DFT results

Y$_2$InAlN$_4$ (space group P2/m) by LDA → calculated minimum direct band gap 1.499 eV
Hf2N2O (space group I4/mmm), at 4.5 GPa by GGA-PBEsol → calculated minimum direct band gap 2.209 eV
zinc metasilicate (ZnSiO$_3$) (space group Imm2), -2% uniaxial strain along [010] by GGA-PBE → calculated minimum direct band gap 2.462 eV
CaSrF4 (space group R-3m) by GW (G0W0@PBE) → calculated minimum direct band gap 10.45 eV
HfSe2SnTe2 (space group No. 5), -0.75% [100] uniaxial strain by GGA-PBE → calculated minimum direct band gap 0.450 eV
ordered MgS$_{0.5}$Se$_{0.5}$ (space group P3m1) by TASK → calculated minimum direct band gap 5.249 eV
ordered Ga$_{0.625}$Al$_{0.375}$N (space group Cm), +2.4% biaxial strain in the (001) plane by HSE06@PBE → calculated minimum direct band gap 3.425 eV
calcium phosphide (Ca$_3$P$_2$) (space group P-3m1), +1% uniaxial strain along [11-20] by GLLB-SC → calculated minimum direct band gap 2.869 eV
B$_6$N$_5$P (space group R32) by PBE0@PBE → calculated minimum direct band gap 3.453 eV
Cs$_2$TiBr$_3$I$_3$ (space group R3m) by TPSS → calculated minimum direct band gap 1.168 eV
zinc blende gallium(III) nitride (space group F-43m), +1.2% biaxial strain in the (001) plane by r²SCAN → calculated minimum direct band gap 2.027 eV [expt.: unstrained GaN (F-43m): band gap 3.28 eV]
Ba$_3$HfZr$_2$O$_9$ (space group Cmmm), -1% biaxial strain in the (001) plane by GGA-PBE → calculated minimum direct band gap 3.462 eV
HfSnSSe$_3$, two-dimensional (2D) nanosheet, +3% biaxial strain in its plane by HSE → calculated minimum direct band gap 1.362 eV
ordered Mg$_{0.75}$Zn$_{0.25}$O (space group C2/m), -3.6% biaxial strain in the (001) plane by WC → calculated minimum direct band gap 3.895 eV
InAuS$_3$ (space group Cc) by HSE06@PBE → calculated minimum direct band gap 2.420 eV
Sr$_2$TiN$_2$Br$_2$ (space group I4/mmm) by r2SCANh → calculated minimum direct band gap 1.194 eV
PbSiCl$_6$ (space group P312), +0.75% shear strain between [11-20] and [0001] by HSE06@PBE → calculated minimum direct band gap 4.755 eV
HfSSe (space group P3m1) by GW (G0W0@PBE) → calculated minimum direct band gap 2.411 eV
SnGeSiN$_4$ (space group Pm), -1% uniaxial strain along [100] by PBE+D3(BJ) → calculated minimum direct band gap 1.809 eV
LiZnPS4 (space group I-4), -4.5% biaxial strain in the (001) plane, other dimensions held by LDA → calculated minimum direct band gap 2.723 eV
Ge2Bi2Te5 (space group Cm) by mBJ (remark: doubtful: the k-points may have missed a band edge, or a crossing of bands) → calculated minimum direct band gap 0.355 eV
CaMgF$_4$ (space group P4/mmm), +2% biaxial strain in the (100) plane, other dimensions held by GGA-PBE → calculated minimum direct band gap 6.057 eV
HfTiO4 (space group C2/m), +3% biaxial strain in the (010) plane, other dimensions held by HSE → calculated minimum direct band gap 4.350 eV
palmierite-type Sr$_3$P$_2$O$_8$, +0.8% biaxial strain in the (0001) plane by PBE0@PBE → calculated minimum direct band gap 8.631 eV
ordered Sn$_{0.2}$Si$_{0.8}$ (space group Cm), -2.4% biaxial strain in the (001) plane by HSEsol → calculated minimum direct band gap 1.037 eV
Pt3Se4S2, sheet by GGA-PBEsol → calculated minimum direct band gap 1.602 eV
2H-silicon carbide by PBE0 → calculated minimum direct band gap 5.785 eV [expt.: SiC (3C, F-43m): smallest direct gap 6.0 eV (298 K)]
MnPS3 (space group C2/m), +3% biaxial strain in the (001) plane, other dimensions held by LDA → calculated minimum direct band gap 1.081 eV [expt.: unstrained MnPS3 (C2/m): band gap 3.0 eV]
BiSbTe$_3$ (space group R3m) by r2SCAN+D3(BJ) → calculated minimum direct band gap 0.242 eV
Y$_2$Sc$_3$N$_5$ (space group C2/m) by r²SCAN → calculated minimum direct band gap 0.875 eV
ordered GaSe$_{0.75}$S$_{0.25}$ (space group P3m1) by HSE06@PBE → calculated minimum direct band gap 1.634 eV
Pb$_3$HfTi$_2$O$_9$ (space group P4mm) by LAK → calculated minimum direct band gap 2.840 eV